First-principles data

HfNF [P2_1/c, monoclinic]; the study of doping limits (r2SCAN, against HSE06's band edges); p-type Fermi-level pinning energy above the valence-band maximum 1.06 eV
Sc3Ir4In [R-3m]; r²SCAN; surface energy of the most stable facet and termination 1.62 J/m²; WF of the most easily formed facet in its most stable termination 4.71 eV
Ti5Si3C [P63/mcm], (21-32) surface; r²SCAN; specific surface energy 2.39 J/m²
Ca2BN [Cmcm]; r²SCAN; formation energy -0.55 eV atom⁻¹
Cr3MnAl2 [P4mm, tetragonal], spin polarization neglected; r²SCAN; ρ 6.08 g/cm3; cohesive energy 3.46 eV atom⁻¹; DOS at the Fermi level 0.578 per eV per atom
Mn6CuGeN2 [P4/mmm, tetragonal]; r²SCAN (remark: the magnetic order is undecided); maximum magnetic moment on an individual atom 3.24 μ_B; magnetization 0.01 T; abs(P(E_F)) 17 %; energy by which FM order is favored over the best competing order -64 meV per magnetic atom
NiPtSn4 [P4/mmm]; r²SCAN; bulk elastic modulus 99 GPa
Ta4ZnB [P4/mcc], (001) surface; r²SCAN; E_vac − E_F 4.80 eV
NdGaTe2 [Cmcm], (111) surface; r2SCAN+rVV10; specific surface energy 0.62 J/m²
CaTe2O5 [P2_1/c, monoclinic]; HSE; mean atomic volume 17.5 A^3/atom; vs expt.: volume 16.87 Å³/atom (293 K, diffraction)
Cu2CdGeTe4 [I-42m, tetragonal]; r2SCAN+rVV10; mean atomic volume 28.2 A^3/atom
AlGeTe3(0001) [P-31m, trigonal]; band alignment in G0W0 (on r2SCAN's bands); IP (G0W0) 6.20 eV; E_vac − E_CBM (G0W0, most stable face) 4.32 eV